First-principles data

Ti2VC3 (I4/mmm)
functional: PET-OMAD-S (machine-learned potential)
elastic constant C44: 130.7 GPa
isotropic Poisson ratio (VRH): 0.237
longitudinal sound velocity v_l (polycrystalline): 9.357 km/s
v_t (polycrystal): 5.494 km/s
θ_D from elastic constants: 856.5 K

B2 RhAl (Pm-3m), at p = 3 GPa
functional: DFT-PBEsol
elastic constant C44: 126.5 GPa
isotropic Poisson ratio (VRH): 0.298
longitudinal sound velocity v_l (polycrystalline): 6.645 km/s
v_t (polycrystal): 3.562 km/s
θ_D from elastic constants: 504.3 K

AlB2P2As (I-4m2)
functional: PET-OMAD-S (machine-learned potential)
elastic constant C44: 87.09 GPa
isotropic Poisson ratio (VRH): 0.250
H_V (empirical estimate): 10.95 GPa
longitudinal sound velocity v_l (polycrystalline): 7.957 km/s
v_t (polycrystal): 4.595 km/s
θ_D from elastic constants: 616.5 K

rock-salt BaSe
functional: DFT-PBEsol
elastic constant C44: 15.57 GPa
isotropic Poisson ratio (VRH): 0.259
longitudinal sound velocity v_l (polycrystalline): 3.737 km/s
v_t (polycrystal): 2.131 km/s
θ_D from elastic constants: 215.1 K

cubic TiC
functional: DFT-PBEsol
elastic constant C44: 174.7 GPa
isotropic Poisson ratio (VRH): 0.211
longitudinal sound velocity v_l (polycrystalline): 10.19 km/s
v_t (polycrystal): 6.166 km/s
θ_D from elastic constants: 944.8 K
measured: C44 178 GPa (single crystal, 298 K), Poisson's ratio 0.19, longitudinal speed of sound 10.03 km/s (298 K), transverse speed of sound 6.1 km/s (ceramic, 96% dense, pulse-echo ultrasonic), Debye temperature 845 K (calorimetric)

zinc-blende GaP (F-43m)
functional: DFT (LDA)
elastic constant C44: 71.46 GPa
isotropic Poisson ratio (VRH): 0.243
H_V (empirical estimate): 8.485 GPa
longitudinal sound velocity v_l (polycrystalline): 6.233 km/s
v_t (polycrystal): 3.632 km/s
θ_D from elastic constants: 444.7 K
measured: C44 70.33 GPa (single crystal, 300 K), Poisson's ratio 0.244 (isotropic average of measured elastic constants), Vickers hardness 940 kgf/mm² (sphalerite, 50 g load, square pyramid), longitudinal speed of sound 6.32 km/s (298 K), transverse speed of sound 3.75 km/s, Debye temperature 446 K (sphalerite)

Pb (Fm-3m), at 2 GPa
functional: DFT-PBEsol
elastic constant C44: 23.31 GPa
isotropic Poisson ratio (VRH): 0.385
longitudinal sound velocity v_l (polycrystalline): 2.517 km/s
v_t (polycrystal): 1.088 km/s
θ_D from elastic constants: 119.2 K
measured: Pb (Fm-3m) at ambient pressure: longitudinal speed of sound 2160 m/s (298 K, annealed), transverse speed of sound 0.7 km/s (isotropic); Pb (fcc, Fm-3m) at ambient pressure: C44 14 GPa (single crystal), Poisson's ratio 0.44, Debye temperature 88 K (298 K)

ε-TiH2 (I4/mmm), at p = 9 GPa
functional: PET-OMAD-S (machine-learned potential)
elastic constant C44: 29.69 GPa
isotropic Poisson ratio (VRH): 0.419
longitudinal sound velocity v_l (polycrystalline): 7.105 km/s
v_t (polycrystal): 2.647 km/s
θ_D from elastic constants: 477.6 K

fcc Cu
functional: DFT-PBEsol
elastic constant C44: 92.08 GPa
isotropic Poisson ratio (VRH): 0.341
longitudinal sound velocity v_l (polycrystalline): 5.120 km/s
v_t (polycrystal): 2.514 km/s
θ_D from elastic constants: 374.1 K
measured: C44 75 GPa (cubic, single crystal, 298 K), Poisson's ratio 0.35 (298 K), longitudinal speed of sound 4759 m/s (fcc, bulk waves), transverse speed of sound 2300 m/s (298 K), Debye temperature 320 K (calorimetric)

Pt2Ga3 (P-3m1)
functional: PET-OMAD-S (machine-learned potential)
elastic constant C44: 44.21 GPa
isotropic Poisson ratio (VRH): 0.355
longitudinal sound velocity v_l (polycrystalline): 4.022 km/s
v_t (polycrystal): 1.905 km/s
θ_D from elastic constants: 251.9 K

LiPd2Sn (Fm-3m)
functional: DFT (LDA)
elastic constant C44: 64.72 GPa
isotropic Poisson ratio (VRH): 0.418

CaIrSi3 (I4mm)
functional: PET-OMAD-S (machine-learned potential)
elastic constant C44: 45.83 GPa
isotropic Poisson ratio (VRH): 0.351
longitudinal sound velocity v_l (polycrystalline): 5.047 km/s
v_t (polycrystal): 2.415 km/s
θ_D from elastic constants: 313.9 K
measured: Debye temperature 314 K (noncentrosymmetric tetragonal, CeIrSi3 structure type, single crystal, calorimetric, specific heat)

ordered Hg0.5Zn0.5Se (R3m)
functional: PET-OMAD-S (machine-learned potential)
elastic constant C44: 18.02 GPa
isotropic Poisson ratio (VRH): 0.340
longitudinal sound velocity v_l (polycrystalline): 3.423 km/s
v_t (polycrystal): 1.686 km/s
θ_D from elastic constants: 191.6 K

AuGaPAs (P3m1)
functional: SevenNet-0 (machine-learned potential)
remark: doubtful: it relaxed to a cell whose proportions differ from the given one's by over 8%
elastic constant C44: 11.63 GPa
isotropic Poisson ratio (VRH): 0.410
longitudinal sound velocity v_l (polycrystalline): 3.705 km/s
v_t (polycrystal): 1.444 km/s
θ_D from elastic constants: 171.8 K

CoAl3 (P4/mmm)
functional: EAM (force field)
elastic constant C44: 47.00 GPa
isotropic Poisson ratio (VRH): 0.310

periclase (MgO), at p = 1.5 GPa
functional: DFT-PBEsol
elastic constant C44: 145.7 GPa
isotropic Poisson ratio (VRH): 0.189
longitudinal sound velocity v_l (polycrystalline): 9.639 km/s
v_t (polycrystal): 5.969 km/s
θ_D from elastic constants: 932.5 K
measured: MgO (Fm-3m) at ambient pressure: transverse speed of sound 5.963 km/s (polycrystal, 308 K, ultrasonic interferometry); MgO (cubic, Fm-3m) at ambient pressure: C44 155 GPa (single crystal, 298 K), Poisson's ratio 0.18; MgO (periclase, Fm-3m) at ambient pressure: Debye temperature 936 K (from elastic constants, from room-temperature mean sound velocity); MgO (rock salt, Fm-3m) at ambient pressure: longitudinal speed of sound 9.7 km/s (polycrystal)